First-principles data

| Crystal | Symmetry | System | expt. | Functional | Remark | Result |
|---|---|---|---|---|---|---|
| AlB2-type CaSi2 | No. 191 | at 2.5 GPa | CaSi2 (P-3m1) at ambient pressure: volume = 22.25 Å³/atom (diffraction) | DFT-HSE06 | - | volume 20 Å³/atom |
| Be4MgSe4Te | No. 44 | - | - | PET-OMat-S (machine-learned potential) | - | volume 20 Å³/atom |
| Zr2MgAl | No. 65 | - | - | PET-OMAD-S (machine-learned potential) | - | lowest optical phonon at the zone centre (negative if imaginary) 74.04 cm⁻¹ |
| Lu4SnC2Sb | No. 187 | - | - | r²SCAN+SOC | - | formation energy -0.8 eV/atom |
| NbZr3Ga2 | No. 42 | - | - | MACE-MPA-0 (machine-learned potential) | - | formation energy -0.4 eV/atom |
| Cs3PS3 | No. 160 | -1.5% uniaxial strain along [1-100] | - | TM | - | volume 32 Å³/atom |
| Ru2O3 | No. 15 | - | - | HSE12s+SOC | - | density of states within about 0.2 eV of the Fermi level 0.258 states/eV per atom |
| Ir2CuSn | Fm-3m | - | - | PET-OMat-S (machine-learned potential) | - | longitudinal speed of sound in a polycrystal 4.389 km/s; transverse speed of sound in a polycrystal 2.126 km/s; elastic Debye temperature 286.9 K |
| SrLi2GeS2Se2 | No. 5 | -1% biaxial strain in the (001) plane | - | rev-vdW-DF2 | - | volume 22 Å³/atom |
| Hg7Se6Te | R3m | at 1 GPa | - | DFT-r2SCAN | without LO-TO splitting | highest zone-center phonon frequency 180 cm-1 |
| Mg2HgSeTe2 | No. 1 | - | - | r²SCAN+D3(BJ) | - | volume 31 Å³/atom |
| NiAsSe | No. 31 | - | - | DFT-HSE06 | - | density of states within about 0.2 eV of the Fermi level 0.451 states/eV per atom |
| BaGaAlS4 | P4/nbm | - | - | DFT-r2SCAN | - | lattice constant a 7.815 Å; lattice constant c 5.951 Å; density 3.310 g/cm³; mean distance to the nearest neighbour 2.413 Å |
| Ta3NbGa2B2 | No. 8 | - | - | HISS | - | volume 15 Å³/atom |
| TaNbV4 | F-43m | - | - | DFT-HSE06 | - | formation energy -0.1 eV/atom |
| VZrCrRu | P4mm | - | - | PBEsol+DMFT | - | calculated band gap 0.0 eV |
| SrZnO2 | No. 166 | +1% biaxial strain in the (10-10) plane | - | DFT-PBEsol | - | static dielectric constant 7 |
| Ni3Si | No. 221 | +6.75% shear strain between [110] and [001] | - | DFT-PBEsol | - | lowest optical phonon at the zone centre (negative if imaginary) 190.0 cm⁻¹ |
| Ga3AlNAs3 | No. 6 | -0.5% biaxial strain in the (001) plane | - | DFT-r2SCAN | - | volume 19 Å³/atom |
| LaAuSe2 | Pnnm | -1.5% biaxial strain in the (010) plane | - | MN15 | - | calculated band gap 3.6 eV |
| CaPb2Br6 | C2/m | - | - | vdW-DF-C09 | - | formation energy -1.8 eV/atom |
| RhPtNiAl3 | P4mm | - | - | DFT (LDA) | - | density of states within about 0.2 eV of the Fermi level 0.340 states/eV per atom |
| La2Rh4Zn5In | No. 65 | - | - | SG4 | doubtful: it includes the strain energy of another functional's geometry | formation energy -0.5 eV/atom |
| Li2BeS2 | No. 72 | - | - | DFT-PBEsol | doubtful | hole mass (harmonic mean over directions) 0.814 m_e |
| 8H-ZnS | P63mc | - | band gap = 3.83 eV (8H) | optB86b-vdW | - | calculated band gap 2.1 eV |
| Ge2N2O | No. 36 | - | - | BLYP | doubtful: it includes the strain energy of another functional's geometry | formation energy -0.4 eV/atom |
| Ba4Li3AgP4 | No. 44 | - | - | AM05 | doubtful | mean electron effective mass 0.40 m_e |
| In4NSb3 | No. 156 | - | - | HSE12+SOC | - | volume 30 Å³/atom |
| GeSi7 | No. 38 | - | - | DFT-HSE06 | - | calculated band gap 1.1 eV |
| Ga5P2As2Sb | R3m | on the lattice of In5P2As2Sb | - | DFT-PBEsol | without LO-TO splitting | highest zone-center phonon frequency 276 cm-1 |
| Au3TaSe4 | No. 215 | - | - | PET-MAD-S 1.6 (machine-learned potential) | - | volume 27 Å³/atom |
| ScZn2 | No. 164 | - | - | DFT-HSE06 | - | bulk modulus 78 GPa |